| compound | symmetry | case | functional | remark | result | measured |
|---|---|---|---|---|---|---|
| AlIr2ZrY | I-4m2 | -1.2% uniaxial deformation along [001] | vdW-DF-cx | - | theoretical energy gap 0.00 eV | - |
| Ti3Te2 | I4/mmm | - | HSE12 | - | near-Fermi-level density of states (DOS, window half-width ≈ 0.4 eV) 0.435 states/eV per atom | - |
| AlRhIrTa | R3m | - | GGA-PBEsol | - | calculated density 14.05 g/cc; nearest-neighbor distance averaged over all atoms 2.681 Å; a 4.380 Å; c lattice constant 10.74 Å; mean bond length between the Rh site and its 8 nearest neighbours 2.683 Å | - |
| ordered Ba0.25Sr0.75AgSb | C2/m | - | r²SCAN | - | formation energy from the elements -0.89 eV/atom | - |
| zirconium monotelluride | P-6m2 | under biaxial strain of +1.6% in the (10-10) plane | HSE | - | cell volume per atom 24.1 A^3/atom | unstrained ZrTe (P-6m2): volume = 23.68 Å³/atom (diffraction) |
| SnIn2AgAu2 | P-4m2 | - | BEEF-vdW | - | near-Fermi-level density of states (DOS, window half-width ≈ 0.2 eV) 0.345 states/eV per atom | - |
| ordered Ge0.375Si0.625 | P-43m | - | DFT-LDA | - | cell volume per atom 20.6 A^3/atom | - |
| ZnSiAs2 | R3m | - | PBEsol+D3(BJ) | - | near-Fermi-level density of states (DOS, window half-width ≈ 0.2 eV) 0.148 states/eV per atom | - |
| Al4CoNiIr2 | Cmmm | - | GGA-PBEsol | - | theoretical energy gap 0.00 eV | - |
| CdLiSeI | R3m | - | r²SCAN | - | reciprocal of the direction-averaged inverse hole effective mass 0.375 m₀ | - |
| ordered GaTe0.5Se0.5 | R3m | - | DFT-LDA | doubtful: the gap is so narrow that the bands may be inverted | reciprocal of the direction-averaged inverse hole effective mass 0.108 m₀ | - |
| ordered AlP0.25As0.5Sb0.25 | R3m | P = 3 GPa | GGA-PBEsol | without LO-TO splitting | top zone-centre optical mode 440 cm⁻¹ | - |
| Lu3La5O12 | Pm | - | GGA-PBEsol | - | formation energy from the elements -3.38 eV/atom | - |
| Ta4Au | Fmmm | -3% biaxial strain in the (010) plane | GGA-PBEsol | - | near-Fermi-level density of states (DOS, window half-width ≈ 0.2 eV) 0.859 states/eV per atom; energy difference ΔE with respect to the unstrained lattice 29.37 meV per atom; ⟨σ∥⟩ (tension positive) -9.857 GPa | - |
| ScPt2Zn3 | P6/mmm | +0.5% biaxial strain in the (0001) plane | r²SCAN | without LO-TO splitting | top zone-centre optical mode 285 cm⁻¹ | - |
| Ca4As2HI | R-3m | - | MS-B86bl | - | formation energy from the elements -1.11 eV/atom | - |
| dhcp palladium | P63/mmc | ε = +1.6% along [11-20], all other strain components zero | r²SCAN | - | near-Fermi-level density of states (DOS, window half-width ≈ 0.2 eV) 2.141 states/eV per atom; Fermi-surface average of vF 2.333 10⁵ m/s; energy difference ΔE with respect to the unstrained lattice 2.685 meV per atom; axial stress under uniaxial loading (tensile positive) 3.261 GPa | - |
| defect chalcopyrite manganese thiogallate | - | under biaxial strain of +1.5% in the (001) plane | GGA-PBEsol | - | lowest zone-center optical phonon frequency (negative if imaginary) 100.3 cm⁻¹ | - |
| Pb2C | I-4m2 | - | MS2 | - | formation energy from the elements 1.16 eV/atom | - |
| Ru4S3OCl4 | P3m1 | - | r2SCAN+rVV10 | doubtful | elastic tensor component C44 9.42 GPa; ν_VRH 0.302 | - |
| PbNaCl3 | Pm | - | optB86b-vdW | - | cell volume per atom 33.0 A^3/atom | - |
| InLuSe2 | R3m | - | PET-MAD-S 1.6 (machine-learned potential) | - | cell volume per atom 27.7 A^3/atom | - |
| Mg2NbAg3 | P4/mmm | - | r²SCAN | - | cell volume per atom 17.7 A^3/atom | - |
| CaMgTe2 | P4/mmm | - | HSE | - | theoretical energy gap 0.74 eV | - |